BaCa2Ti2O7 [I4/mmm, no. 139]; r2SCAN; gap slope with pressure 12.8 meV/GPa; computed gap slope with log volume -2.05 eV; computed least direct gap slope with log volume -1.74 eV; hydrostatic bulk modulus 160 GPa
ErMoB4 [Pbam]; r2SCAN; electron mass (along a) 0.44 m_e; electron mass (along c) 0.48 m_e; electron mass (along b) 0.87 m_e
CuInF6 [R-3, no. 148]; r2SCAN; gap slope with pressure 26.4 meV/GPa; computed gap slope with log volume -0.92 eV; computed least direct gap slope with log volume -1.42 eV; log moment slope with log volume -0.08; hydrostatic bulk modulus 34.8 GPa
Y2Pd2Cu [C2/m, no. 12]; r2SCAN; nearest neighbours (Pd–Cu) 2.52 Å; nearest neighbours (Y–Pd) 2.86 Å; nearest neighbours (Y–Cu) 2.90 Å
Ni3Ge2 [Pmma, no. 51]; r2SCAN; interband ε2 (0.5 eV) 61; interband ε2 (0.75 eV) 43; interband ε2 (1 eV) 37; interband ε2 (1.25 eV) 35; interband ε2 (1.5 eV) 26; interband ε2 (2 eV) 15
BaScPd2Ga2 [P-3m1, no. 164]; r2SCAN; electrons per atom (filled shells, Ga 4s) 1.4; band centre from the Fermi level (filled shells, Ga 4s) -6.27 eV; electrons per atom (filled shells, Ga 4p) 2.5; band centre from the Fermi level (filled shells, Ga 4p) -2.22 eV
CrNiIr2 [Pmmm, no. 47]; r2SCAN; field gradient Vzz (Cr) -3.07 ×10²¹ V/m²; field gradient's asymmetry (Cr) 0.75; quadrupole coupling size (Cr) 11.1 MHz; highest NQR line (Cr) 6.06 MHz; field gradient Vzz (Ni) 2.48 ×10²¹ V/m²; field gradient's asymmetry (Ni) 0.22
SrPtP [P-6m2]; r2SCAN; states at Fermi level with spin-orbit coupling 0.44 per eV per atom
La2Ir2Ag [Immm, no. 71]; r2SCAN; states at the Fermi level per eV per atom of its element (La 5d) 0.72; states at the Fermi level per eV per atom of its element (La 4f) 0.058; states at the Fermi level per eV per atom of its element (Ir 5d) 0.36; states at the Fermi level per eV per atom of its element (Ag 4d) 0.076
Cu3MnV4O14 [P1, no. 1]; r²SCAN+U; Curie Weiss temperature -26 K
CsCm2F8 [C2/m, no. 12]; r2SCAN; sizes of spin moments (with spin-orbit coupling, Cm) 5.82 μB; net spin moment (with spin-orbit coupling) 12.63 μB per formula unit
BaSrV4N8 [P-31m, no. 162]; r2SCAN; nearest neighbours (V–N) 1.78 Å; nearest neighbours (Sr–N) 2.65 Å; nearest neighbours (Ba–N) 3.03 Å
BaEuAl4O8 [Imm2]; r²SCAN shifted to the HSE06 gap; refractive index at long wavelengths 1.69; electronic permittivity 2.85; refractive index at 589 nm 1.72; birefringence at long wavelengths 0.006; birefringence at 589 nm 0.012; onset of direct absorption at 1 per μm 2.51 eV
Ni2PtIn [I-4m2, no. 119]; r2SCAN; nearest neighbours (Ni–In) 2.70 Å; nearest neighbours (Ni–Ni) 2.70 Å; nearest neighbours (Ni–Pt) 2.70 Å
RbBi(SeO4)2 [P-3, no. 147]; r2SCAN; energy above hull 25 meV/atom; cohesive energy 3.66 eV/atom; density 4.50 g/cm³; formation energy with spin-orbit coupling -1.046 eV/atom
SrIr3Sn2 [P6/mmm, no. 191]; r2SCAN (remark: metallic, and in good metals electrons carry most of the heat); bulk over shear modulus 1.87; longitudinal sound speed 4.52 km/s; transverse sound speed 2.52 km/s; mean sound speed 2.81 km/s; Debye temperature 307 K; minimum lattice thermal conductivity 0.71 W/(m K)
CsPrHgSe3 [Cmcm, no. 63]; r²SCAN+rVV10; electron density of states mass 0.28 m_e; effective density of conduction states at 300 K 3.8e+18 per cm³; distance to the next conduction band 0.79 eV; hole mass 0.80 m_e; hole density of states mass 1.1 m_e; effective density of valence states at 300 K 2.9e+19 per cm³
Cu7Zn5 [Cm]; r2SCAN; states at the Fermi level per eV per atom of its element (Cu 3d) 0.082; states at the Fermi level per eV per atom of its element (Zn 3d) 0.007
K5AuO2Se [P4/mmm, no. 123]; r²SCAN+rVV10; formation energy -1.23 eV/atom
Na2BaNiH8 [P-3m1]; r2SCAN; energy above hull 26 meV/atom; cohesive energy 2.61 eV/atom; density 2.81 g/cm³
Mn4Ir7Ge6 [Im-3m]; r2SCAN; site moments (Mn) 4.19 μB; site moments (Ge) -0.04 μB [observed: ordered moment = 4.11 μB (for Mn, 10 K, neutron powder diffraction)]
Sr7Ru4O19 [C2/m, no. 12]; r2SCAN; elastic constant (C44) 49.5 GPa; elastic constant (C55) 65.5 GPa; elastic constant (C66) 36.3 GPa; elastic constant (C15) -2.2 GPa; elastic constant (C25) -5.6 GPa; elastic constant (C35) 4.2 GPa
SrAu2Ga2 [I4/mmm, no. 139]; r2SCAN; reflectance (450 nm) 65 %; reflectance (550 nm) 68 %; reflectance (633 nm) 72 %; reflectance (650 nm) 71 %
CsLuCr2O8 [P-3m1, no. 164]; r2SCAN; energy above hull 0.0 meV/atom; cohesive energy 5.30 eV/atom; density 3.88 g/cm³
Y3ZrS6 [R-3, no. 148]; r2SCAN; electrons per atom (filled shells, Y 4d) 1.7; electrons per atom (filled shells, Zr 4d) 2.7; electrons per atom (filled shells, S 3p) 4.8; band centre from the Fermi level (filled shells, S 3p) -4.44 eV
Zr5Pb3Se [P63/mcm, no. 193]; r2SCAN; plasma frequency 2.24 eV; rms Fermi velocity 3.53 ×10⁵ m/s; resistivity times mean free path 37.8 ×10⁻¹⁶ Ω m²; lowest plasma frequency 1.97 eV; highest plasma frequency 2.71 eV; resistivity times mean free path along best axis 27.2 ×10⁻¹⁶ Ω m²
Tl2AgCo3F12 [R-3m, no. 166]; r²SCAN+U; electrons per atom (filled shells, Co 3d) 6.6; band centre from the valence band top (filled shells, Co 3d) -5.54 eV; electrons per atom (filled shells, F 2p) 5.7; band centre from the valence band top (filled shells, F 2p) -3.63 eV
Au3SiP7 [P21/m]; r2SCAN; electrons per atom (filled shells, Au 5d) 9.6; band centre from the Fermi level (filled shells, Au 5d) -5.40 eV; electrons per atom (filled shells, Si 3p) 2.7; band centre from the Fermi level (filled shells, Si 3p) -5.32 eV; electrons per atom (filled shells, P 3p) 3.5; band centre from the Fermi level (filled shells, P 3p) -5.34 eV
MnSn2F6 [C2/c, no. 15]; r²SCAN+U; bulk modulus 11 GPa
ScCo3B [Pm-3m, no. 221]; r2SCAN; electrons per atom (filled shells, Sc 3d) 1.9; band centre from the Fermi level (filled shells, Sc 3d) -2.37 eV; electrons per atom (filled shells, Co 3d) 7.9; band centre from the Fermi level (filled shells, Co 3d) -2.14 eV; electrons per atom (filled shells, B 2p) 2.9; band centre from the Fermi level (filled shells, B 2p) -4.50 eV
Hg2TcO2F4 [C2/m]; r²SCAN+rVV10; sizes of spin moments (with spin-orbit coupling, Tc) 0.52 μB
Ti5CrRh4 [P4/mmm, no. 123]; r2SCAN; density 8.02 g/cm³